Calculated properties

Q: What does optPBE-vdW give for Sr₃Fe₂O₅ [Cmmm, no. 65]?
A: The density of states within about 0.2 eV of the Fermi level is 0.527 states/eV per atom, the spin polarisation near the Fermi level is -56.48 % and the largest spin moment on one atom is 2.803 μB.
Experiment gives Sr3Fe2O5 (Immm) an ordered moment of 2.76 μB (for Fe, at 1.4 K, by neutron diffraction, on a powder).